Computed values

* Pb4SnTe5 (C2/m): GFN1-xTB (tight binding) atomic volume 29.0 A^3/atom
* Co₂Cu₂AlGaAs₂ (No. 6): PBE atomic volume 14.1 A^3/atom
* face-centered cubic aluminum: LDA B_0 81 GPa; vs experiment: bulk modulus 75.2 GPa (isothermal)
* NaAsSe₂ (No. 166): PBEsol atomic volume 22.6 A^3/atom; vs experiment: NaAsSe2 (Pc): volume 25.47 Å³/atom (100 K, diffraction)
* Pb8SnSiGe2 (I4/mmm): LDA density 9.178 g/cm^3, mean NN distance 3.015 Å, unit-cell parameter a 7.164 Å, lattice constant c 13.75 Å, mean bond length between the Pb site and its 10 nearest neighbours 3.345 Å
* K2GeF6 (P-3m1), +0.75% uniaxial strain along [0001]: PBEsol strain energy E_s -0.072 meV/atom, stress along the uniaxial loading direction (positive for tension) 0.298 GPa
* NbP (I41md), -1.5% uniaxial strain along [001]: optB88-vdW (remark: without LO-TO splitting) highest phonon wavenumber at q = 0 (without LO–TO splitting) 382 cm⁻¹; vs experiment: unstrained NbP (non-centrosymmetric body-centred tetragonal (NbAs type), I41md): highest zone-centre phonon 389.2 cm⁻¹ (single crystal, 300 K, polarized micro-Raman)
* rhombohedral antimony, -1.2% [0001] uniaxial strain: PBEsol atomic volume 29.7 A^3/atom; vs experiment: unstrained Sb (R-3m): volume 29.99 Å³/atom (78 K, diffraction)
* GaAlSb₂ (No. 160), -1.5% [112̄0] uniaxial strain: PBE0@PBE calculated E_g^dir 1.560 eV
* Sc₄Al₃N₇ (No. 166), -4.5% isotropic strain within the (0001) plane: HSE06 calculated E_g^dir 2.366 eV
* Ag₃In₃AuSb (No. 25): PBEsol atomic volume 21.0 A^3/atom
* HfSnSe₂Te₂ (No. 156), constrained to the HfPtSe₂Te₂ lattice: r2SCAN+rVV10 mean NN distance 2.745 Å, mean bond length between the Sn site and its 6 nearest neighbours 2.789 Å
* YAgOTe (R3m): r2SCAN calculated energy gap 0.00 eV
* FeTe, sheet: PBE calculated energy gap 0.00 eV
* PtNi₃Si₄ (No. 146): PBE atomic volume 12.4 A^3/atom
* MnFe₂Al (No. 139), -1% isotropic strain within the (100) plane: PBEsol max. atomic spin moment m_s 2.117 μB, strain energy E_s 3.606 meV/atom, mean in-plane stress (negative in compression) -5.338 GPa
* HfPtS₄ (No. 10), +1.5% isotropic strain within the (100) plane: r2SCAN+D3(BJ) longest Hf–neighbour distance in the first coordination sphere 2.544 Å, out-of-plane strain ε_⊥ for the (100) orientation -1.307 %
* Sn₅ZnSe₆ (No. 146): PET-MAD-S 1.6 (machine-learned potential) ΔE_f -0.32 eV per atom
* zinc sulfide (No. 156): HSE06@PBE calculated E_g^dir 3.170 eV; vs experiment: ZnS (β, F-43m): band gap 3.6 eV (0 K)
* yttrium diboride (No. 191), constrained to the ScB₂ lattice: PBEsol stiffness matrix element C13 201.9 GPa, stiffness matrix element C33 565.3 GPa, stiffness matrix element C44 281.6 GPa, ν (Hill average) 0.204, speed of sound (longitudinal, polycrystalline) 9.735 km s⁻¹, transverse elastic wave velocity in the polycrystal 5.937 km s⁻¹
* wurtzite silicon carbide: PBE+D4 ΔE_f -0.30 eV per atom; vs experiment: SiC (phase not stated): formation enthalpy -66.2 kJ/mol (298 K)
* Mo₃SnS₄Se₄ (No. 25), (010) plane strained biaxially by -2.25%, remaining dimensions unchanged: GFN1-xTB (tight binding) (remark: doubtful: it relaxed to a cell whose proportions differ from the given one's by over 8%) density of states N(E) averaged over approximately E_F ± 0.4 eV 0.281 states/eV per atom, strain energy E_s 10.35 meV/atom, mean in-plane stress (negative in compression) -3.977 GPa
* low quartz (silica), -3% isotropic strain within the (0001) plane: PET-MAD-S 1.6 (machine-learned potential) lowest optical-branch frequency at the BZ center (negative for an imaginary mode) 137.2 cm⁻¹
* ScCu₂InO₄ (No. 164): LDA+U calculated energy gap 1.04 eV